Calculated properties

At the optB86b-vdW level, BiSeI in Pnma shows a formation energy of -0.43 eV per atom. In the lab, it shows a formation enthalpy of -103 kJ/mol, or -0.355 eV per atom (at 298 K, by electromotive force measurements).

According to r2SCAN, ScPdZn in Cmcm has a formation energy of -0.74 eV per atom.

At the HSE06 level, Ba2YNbO6 in Fm-3m shows a formation energy of -3.21 eV per atom.

At the r2SCAN+rVV10 level, PbTa2S2 in P-6m2 shows a formation energy of -0.41 eV per atom.

According to r2SCAN, TiNF in I41md has a formation energy of -2.35 eV per atom.

At the r2SCAN level, LaNiIr4 in Ima2 shows a formation energy of -0.41 eV per atom.

At the PBE level, KLi2S2 in I4/mmm shows a formation energy of -1.04 eV per atom.

At the r2SCAN level, tetragonal double perovskite Sr2CoIrO6 shows a formation energy of -1.96 eV per atom.

At the r2SCAN level, HfOsB in Pmma shows a formation energy of -0.77 eV per atom.

According to r2SCAN+rVV10, Rb3GdBr6 in C2 has a formation energy of -2.02 eV per atom.

At the r2SCAN level, perovskite SrBiO3 shows a formation energy of -2.00 eV per atom.

According to r2SCAN, TaReFe2B2 in Pmn21 has a formation energy of -0.41 eV per atom.

At the r2SCAN+rVV10 level, Cs2TlFeF6 in Fm-3m shows a formation energy of -2.75 eV per atom.

According to r2SCAN, Sm2CoCrO6 in P21/c has a formation energy of -2.88 eV per atom.

According to r2SCAN+rVV10, BiTa7O19 in P-6c2 has a formation energy of -3.00 eV per atom.

At the r2SCAN level, Li2Mn2Tl13O3 in C2/m shows a formation energy of -0.59 eV per atom.

At the r2SCAN level, UGe2 in Cmmm shows a formation energy of -0.40 eV per atom. Measurements on it find a formation enthalpy of -20.9 kcal/mol (298 K).

According to PBE, Y2Ir3Si5 in Ibam has a formation energy of -0.98 eV per atom.

At the r2SCAN level, SrPt5Te in P4/mmm shows a formation energy of -0.17 eV per atom.

At the r2SCAN+rVV10 level, Rb4Cu4Br7Cl4 in P4/mmm shows a formation energy of -1.21 eV per atom.

According to r2SCAN, Bi3SbO7 in P-1 has a formation energy of -1.42 eV per atom.

According to r2SCAN+rVV10, Tl2LaLuO4 in P2/m has a formation energy of -2.59 eV per atom.

At the HSEsol level, AgCuB2S4 in R3 shows a formation energy of -0.35 eV per atom.

At the PBE level, NaAu3Al2 in P6/mmm shows a formation energy of -0.37 eV per atom.